Q: What does PW91 give for a (0001)-oriented beta-silicon nitride surface (4.4-Å-thick slab)?
A: The calculated smallest valence-to-conduction band gap at the same k-point is 1.329 eV.
Experiment gives bulk Si3N4 (γ, spinel, Fd-3m) a band gap of 5.05 eV (direct).

Q: What does r2SCAN meta-GGA give for Na3AgO2 (Ibam)?
A: The unit-cell parameter a is 5.432 Å, the lattice parameter b is 10.84 Å and the lattice constant c is 5.882 Å.
As measured, it has a = 5.463, b = 10.926, c = 5.926 Å (diffraction, on the paper's own axes).